Crystal & Symmetry & System & measured & Method & Remark & Result \\
\hline
PbGeSi$_{14}$ & P-4m2 & - & - & GFN1-xTB (tight binding) & - & stiffness matrix element C44 48.25 GPa; Poisson's ratio from the Hill-averaged bulk and shear moduli 0.283; polycrystalline longitudinal elastic wave velocity v$_{l}$ 6.471 km/s; transverse elastic wave velocity in the polycrystal 3.562 km/s; elastic-constant Debye temperature T$_{D}$ 414.7 K \\
InAlPBi & R3m & -3% biaxial strain in the (0001) plane & - & MACE-MPA-0 (machine-learned potential) & - & energy difference ΔE with respect to the unstrained lattice 15.46 meV/atom; ⟨σ$_{∥}$⟩ (tension positive) -2.855 GPa \\
SnNiCuAg & Pmm2 & +1.5% uniaxial strain along [001] & - & vdW-DF-C09 & - & theoretical electronic band gap 0.00 eV \\
ZrCu$_{2}$CaS$_{4}$ & Pc & +1.2% biaxial strain in the (100) plane & - & PBEsol & - & maximum distance from Zr to its first-shell neighbors 2.881 Å; lattice strain Δd/d$_{0}$ of the (100) planes -1.149 % \\
TaLiO$_{3}$ & P4/mbm & - & TaLiO3 (R3c): smallest direct gap 4.9 eV (298 K) & r2SCAN & - & theoretical direct band gap 3.278 eV \\
Ru$_{2}$Ba$_{3}$O$_{7}$ & I4/mmm & - & - & PBE & - & volume per atom 14.8 Å³ per atom \\
PbSrPBr & Pmm2 & on the lattice of BaPbPBr & - & r2SCAN & - & theoretical direct band gap 1.318 eV \\
ZnS & P3m1 & - & ZnS (10-layer polytype, P63mc): volume 19.76 Å³/atom (diffraction) & MACE-MPA-0+D3(BJ) (machine-learned potential) & - & volume per atom 19.5 Å³ per atom \\
MgCu2-type Al$_{2}$La & - & - & - & PW91 & - & N(E) within ~0.2 eV of E$_{F}$ 0.651 states/eV per atom \\
Pb$_{2}$OF$_{2}$ & Cmmm & - & Pb2OF2 (P42/nmc): volume 19.02 Å³/atom (diffraction) & PBEsol & - & volume per atom 17.5 Å³ per atom \\
Ag$_{3}$Sb & Pmmn & - & Ag3Sb (phase not stated): band gap 0 eV (metallic, no gap) & PBE+D3(BJ) & - & theoretical electronic band gap 0.00 eV \\
Ta2O5 & Pmmn & - & Ta2O5 (phase not stated): density 8.2 g/cm³ (given as specific gravity) & PBEsol & - & lattice constant a 3.845 Å; b-axis lattice constant 13.02 Å; unit-cell parameter c 3.867 Å; crystal density 7.584 g/cc; mean NN distance 1.930 Å; shortest bond length from Ta to its first coordination sphere 1.903 Å \\
AlGaP$_{2}$ & P3m1 & on the lattice of GaAlAs2 & - & PET-MAD-S 1.6 (machine-learned potential) & - & G$_{H}$ 44.54 GPa; Hill-averaged Young's modulus 103.3 GPa; stiffness matrix element C11 115.9 GPa; stiffness matrix element C12 25.35 GPa; stiffness matrix element C13 11.30 GPa; stiffness matrix element C33 127.9 GPa \\
Ru$_{3}$Sr$_{2}$BaO$_{9}$ & Cmmm & -4.5% biaxial strain in the (100) plane, other dimensions held & - & PBE & doubtful & magnetic moment per atom 0.25 μ_B/atom \\
Al$_{6}$P$_{3}$As$_{2}$Sb & C2 & - & - & MACE-MPA-0 (machine-learned potential) & - & volume per atom 22.8 Å³ per atom \\
InB7N8 & Cmm2 & - & - & r2SCAN+rVV10 & - & theoretical direct band gap 3.067 eV \\
AlGaLu$_{2}$S$_{5}$O & Cm & - & - & r2SCAN & doubtful & directionally averaged hole effective mass (harmonic mean) 0.608 m₀ \\
HfSiC2 & Cm & - & - & PET-MAD-S 1.6 (machine-learned potential) & - & volume per atom 12.0 Å³ per atom \\
GeSi2N4 & P21/m & -0.8% uniaxial strain along [010] & - & revPBE & - & theoretical electronic band gap 3.83 eV \\
Cr3Fe9O16 & Pmm2 & - & - & r2SCAN & - & maximum local spin moment 4.040 Bohr magnetons \\
Mo$_{2}$W & P-3m1 & +3.6% biaxial strain in the (0001) plane, other dimensions held & - & EAM (force field) & - & energy difference ΔE with respect to the unstrained lattice 79.47 meV/atom; ⟨σ$_{∥}$⟩ (tension positive) 20.77 GPa \\
WSeTe & - & sheet, +2.25% uniaxial strain along a shortest lattice vector & - & r2SCAN & - & min. optical phonon freq. at Γ (imag. as negative) 138.9 1/cm \\
In2PAs & Ima2 & - & - & r2SCAN & - & crystal density 5.143 g/cc; mean NN distance 2.582 Å; lattice constant a 8.493 Å; b-axis lattice constant 8.496 Å; unit-cell parameter c 12.01 Å \\
Al4PAs3 & Cm & - & - & PBE+D3(BJ) & - & polycrystalline longitudinal elastic wave velocity v$_{l}$ 6.241 km/s; transverse elastic wave velocity in the polycrystal 3.510 km/s; elastic-constant Debye temperature T$_{D}$ 414.3 K \\